Calculated properties

crystal & symmetry & case & theory & remark & result & experiment \\
\hline
RbKLi2Se2 & P4mm & As_Se (site 2 of 2), 1 in 8 & TASK & - & M_tot per cell 0.996 μB; largest atomic spin magnetic moment 0.352 μB & - \\
NiCu2Zn3 & P-3m1 & neutral Ni_Zn (next to 5 Cu and 3 Ni), 36-atom cell, from the pure elements & HSE & doubtful: it includes the strain energy of another functional's geometry & defect formation energy 0.67 eV & - \\
Heusler TiCo2Al & Fm-3m & Nb_Al, 12.5% Nb & r²SCAN & - & lattice parameter a 5.847 Å; average nearest-neighbor distance at the 8-coordinate dopant site 2.514 Å; relative variation of the volume per atom 2.507 % & - \\
VMnAl2(110) slab & F-43m & 4.1 Å film & r²SCAN+rVV10 & doubtful & total magnetic moment per atom 0.51 Bohr magnetons per atom & - \\
ScNi5Al4(110) slab & P4/mmm & 6.1 Å film & r²SCAN & - & calculated band gap E_g 0.00 eV & - \\
KSmF4(001) slab & Pnma & 7.7 Å film & r²SCAN+SOC & - & total magnetic moment per atom 0.83 Bohr magnetons per atom & - \\
Y5SiSe5(010) slab & C2/m & 8.5 Å film & DFT-LDA & - & workfunction 3.74 eV & - \\
ZrSiO4 & I41/amd & Pd substituting for Si, 1 in 6 & SCAN & doubtful: it includes the strain energy of another functional's geometry & substitution energy E_sub 11.06 eV & - \\
YbCo3 & R-3m & Ru_Co (site 2 of 3), 11.1% Ru & r²SCAN & 4f moments left out & N(E) within ~0.4 eV of E_F 0.765 states/eV per atom; near-E_F spin polarization -62.87 %; M_tot per cell 13.55 μB; largest atomic spin magnetic moment 1.952 μB & - \\
W2SeTe3 & Cm & two-dimensional structure, 3 layers & HSEsol & - & calculated band gap E_g 1.06 eV & - \\
Au3Cu & P63/mmc & (10-10) surface, 9.7 Å film & r²SCAN & doubtful & N(E) within ~0.2 eV of E_F 0.292 states/eV per atom & - \\
NbRu3 & I4/mmm & - & r²SCAN & - & N(E) within ~0.4 eV of E_F 1.024 states/eV per atom & - \\
ZnCd3Hg2S4Se2 & P1 & - & PBEsol+D3 & - & calculated band gap E_g 0.24 eV & - \\
Ag9Cu & P4/m & (110) surface, 13.5 Å film & SCAN+rVV10 & - & workfunction 4.19 eV & - \\
NaSrAs(110) slab & F-43m & 12.6 Å film & r²SCAN & - & surface formation energy 0.59 J m-2 & - \\
K2LiGaP2 & Ibam & - & PET-OMAD-S (machine-learned potential) & - & VRH shear modulus G 20.92 GPa; aggregate Young's modulus Y (VRH) 50.17 GPa; highest Γ-point phonon frequency of the simulation cell 361.1 cm^-1; Voigt-Reuss-Hill Poisson ratio ν_VRH 0.199; longitudinal sound velocity v_l (polycrystalline) 4.587 km/s; v_t (polycrystal) 2.812 km/s & - \\
Zr3Ti3Ir2 & R32 & - & rSCAN & doubtful: it includes the strain energy of another functional's geometry & ΔH_mix relative to Ti3Ir (Pm-3n) and Zr3Ir (Pm-3n) 34.66 meV/atom & - \\
RhIn2 & - & (10-10)-oriented slab, about 13 Å thick, with Al for the outermost In & HSE12s & - & N(E) within ~0.2 eV of E_F 0.341 states/eV per atom & - \\
Ba3Ti2MoO9 & P-3m1 & neutral V_Ba (site 1 of 2), 30-atom cell & r²SCAN & - & mean outward displacement of first-shell atoms from the defect site 0.015 Å; maximum host-atom displacement 0.142 Å & - \\
TiAgIn(11-20) slab & P6_3/mmc & 9.3 Å film & GGA-PBEsol & - & surface formation energy 1.25 J m-2 & - \\
ZrPd2O6(11-20) slab & P-31m & 5.1 Å film & AM05 & doubtful: it includes the strain energy of another functional's geometry & surface formation energy 1.37 J m-2 & - \\
AgInSeO5 & C2/c & - & HSE & - & calculated largest spacing between adjacent energy levels near the Fermi level 2.198 eV; calculated ε(lowest unoccupied) − ε(highest occupied) 2.198 eV & - \\
NiAs-type MgTe(11-20) slab & - & 6.3 Å film & HSE & - & average nearest-neighbor distance 2.796 Å; separation of the film's two opposite outermost atomic planes 4.682 Å; separation of the closest pair of atoms 2.785 Å & - \\
TiWGe2Si2 & F222 & - & r²SCAN & - & V/N 14.6 Å³/atom & - \\
GeS & R3m & - & GGA-PBEsol & - & V/N 19.3 Å³/atom & GeS (Pnma): volume = 20.48 Å³/atom (diffraction) \\
Mg2ZnHgSe4 & Cm & - & GGA-PBEsol & - & longitudinal sound velocity v_l (polycrystalline) 3.833 km/s; v_t (polycrystal) 1.825 km/s; Debye temperature (elastic) 206.8 K & - \\
Sc3Hf2ZrN6 & C2/m & - & GGA-PBEsol & without LO-TO splitting & ω_max(Γ) 588 cm^-1 & - \\
TiPt6Ga & P4/mmm & neutral V_Pt (next to 8 Pt and 4 Ti), 32-atom cell & HLE17 & - & N(E) within ~0.4 eV of E_F 0.501 states/eV per atom & - \\
BaLaBi(100) slab & I4/mmm & 7.4 Å film & HSE & - & workfunction 2.55 eV & - \\
RuPtAl2 & P4/mmm & Au_Pt, 1 in 8 & HSE & - & substitution energy E_sub 2.09 eV & - \\
La2BiTe & I4_1/amd & - & PET-MAD-S 1.6 (machine-learned potential) & without LO-TO splitting & ω_max(Γ) 117 cm^-1 & - \\
Cu5In & Cmmm & Zn_Cu (site 1 of 3), 1 in 30 & OFR2 & - & N(E) within ~0.4 eV of E_F 0.306 states/eV per atom & - \\